First-principles data

crystal	symmetry	system	theory	remark	result	expt.
WMoS4	-	neutral point defect S_Mo in a sheet, 24-atom cell	GFN1-xTB (tight binding)	-	computed largest gap near E_F 0.534 eV; computed HOMO-LUMO gap 0.356 eV	-
AgGaS2	I4/mcm	-	DFT (r2SCAN)	-	E_onset (α = 10 μm⁻¹) 2.831 eV; R(589 nm) 23.84 %; index of refraction at 193 nm 2.239; 193 nm extinction coefficient 1.737	AgGaS2 (chalcopyrite, I-42d): refractive index = 2.4
CrTiHfN3	P3m1	(11-20)-oriented surface, 4.6 Å film	DFT (r2SCAN)	not the ground state; doubtful: it includes the strain energy of another functional's geometry	specific surface energy 2.80 J m⁻²	-
Ti10Zn8AlGa	I4/mmm	-	PET-OMat-S (machine-learned potential)	-	formation enthalpy -0.25 eV atom⁻¹	-
Tl2CdGeSe4	I-42m	neutral point defect V_Tl, 32-atom cell, from the pure elements	rVV10	doubtful: it includes the strain energy of another functional's geometry	E_f 1.25 eV	-
Ca2GeS4	P2_1	neutral point defect V_Ca (site 1 of 2), 28-atom cell, from the pure elements	PBEsol+D3	doubtful: it includes the strain energy of another functional's geometry	E_f 6.20 eV	-
WSeTe	-	point defect Ga_W in a sheet, 12.5% Ga	DFT (r2SCAN)	-	N(E) within ~0.4 eV of E_F 0.261 states/eV per atom	-
MgAu2Bi	P4/mmm	neutral point defect V_Bi, 32-atom cell	MS0	-	N(E) within ~0.4 eV of E_F 0.346 states/eV per atom	-
GaAlNP	P3m1	(11-20)-oriented surface, 7.0 Å film	HSE06+D3(BJ)	-	computed direct band gap 2.022 eV	-
V8Co	I4/mmm	(110)-oriented surface, 6.2 Å film	MEAM (force field)	-	specific surface energy 2.60 J m⁻²	-
CuHgF5	P-1	neutral Hg-on-Cu antisite, 28-atom cell	HISS	doubtful	computed largest gap near E_F 2.004 eV	-
SnGeSeTe	R3m	(010)-oriented surface, 6.3 Å film	HISS	-	ionization potential (IP) 4.80 eV	-
CdZn6Te7	R3m	neutral point defect V_Zn (site 5 of 6), 42-atom cell, from the pure elements	DFT (LDA)	doubtful: it includes the strain energy of another functional's geometry	E_f 2.32 eV	-
MgScAu2	P63/mmc	-	DFT (PBEsol)	-	N(E) within ~0.2 eV of E_F 0.636 states/eV per atom; polycrystalline shear modulus in the Voigt-Reuss-Hill approximation 36.07 GPa; modulus of elasticity (Hill average) 97.23 GPa; C11 162.2 GPa; C12 74.45 GPa; C13 71.01 GPa	-
SnPtO4	Cmmm	(100)-oriented surface, 6.5 Å film	DFT (LDA)	-	ionization potential (IP) 6.70 eV	-
WMo5Ir4Pt2	Pmm2	-	DFT (r2SCAN)	-	a-axis length 2.750 angstrom; lattice constant b 4.450 angstrom; unit cell dimension c 14.59 angstrom	-
Y2Pt2Pd4B	I4/mmm	-	MACE-MPA-0 (machine-learned potential)	doubtful: the cell is unstable against strain in DFT	C44 43.97 GPa; Voigt-Reuss-Hill Poisson ratio ν_VRH 0.364	-
Y2Pt4NiGa3	C222	point defect Al_Pt (site 2 of 3), 1 in 12	r2SCAN+SOC	-	N(E) within ~0.4 eV of E_F 0.543 states/eV per atom	-
Pd2Cu7AlSn2	Imm2	-	DFT (r2SCAN)	-	N(E) within ~0.4 eV of E_F 0.317 states/eV per atom	-
PbSe2	I4/mcm	(100) surface, 6.4 Å film	hybrid DFT (HSE06)	-	electron affinity (EA) 4.84 eV	-
CaY2Zn2	-	(100) slab, about 12 Å thick (on the ordered crystal's own axes), with Er for the outermost Y	DFT (PBEsol)	-	mean nearest-neighbour (NN) spacing 2.921 angstrom; thickness t measured between outermost atomic centres 10.26 angstrom; distance from a substituted site to the nearest host atom in the film 2.918 angstrom	-
tetragonal YNbO4	I41/a	-	hybrid DFT (HSE06)	-	atomic volume 12.3 Å3/atom	YNbO4 (C2/c): volume = 12.36 Å³/atom (diffraction)
TiPd2Sn	-	(110) film, about 9 Å thick, with Fe for the outermost Pd	MVS	doubtful	computed band gap E_g 0.00 eV	-
W2MoS4Te2	Cm	-	PET-OMat-S+D3(BJ) (machine-learned potential)	-	polycrystalline shear modulus in the Voigt-Reuss-Hill approximation 34.60 GPa; modulus of elasticity (Hill average) 85.64 GPa; Voigt-Reuss-Hill Poisson ratio ν_VRH 0.238	-
Ga6AlAsSb6	R3m	neutral O interstitial, 42-atom cell, from the pure elements	MACE-MPA-0 (machine-learned potential)	-	E_f -3.26 eV	-
Pb7S2Se2Te3	P-1	-	MACE-MPA-0 (machine-learned potential)	-	incompressibility 38 GPa	-
Al4Ta2C5	C2/m	neutral point defect V_C (next to 4 Al), 33-atom cell	r2SCAN+SOC	-	N(E) within ~0.4 eV of E_F 0.124 states/eV per atom	-
Ca2ZrO4	Pbam	(100)-oriented surface, 5.7 Å film	hybrid DFT (HSE06)	-	mean nearest-neighbour (NN) spacing 2.108 angstrom; distance between the top and bottom atomic planes of the slab 4.775 angstrom; closest atom–atom distance 1.966 angstrom	-
BaH2O7Cl2	C2/c	point defect Se_Cl, 1 in 4	r2SCAN+D4	-	total spin magnetic moment of the cell 1 Bohr magnetons; largest local spin magnetic moment μ_spin 0.215 Bohr magnetons	-
LiSrP	P-6m2	-	DFT (LDA)	-	computed band gap E_g 0.71 eV	-
AlSiP3	Pnma	(001) surface, 6.1 Å film	revTPSS	-	ionization potential (IP) 5.20 eV	-
K2CuIrH6	P-3m1	neutral point defect V_Cu, 60-atom cell, from the pure elements	r2SCAN+D3(BJ)-ATM	doubtful: the cell's symmetry or starting geometry may have kept it from a lower structure	E_f 1.00 eV	-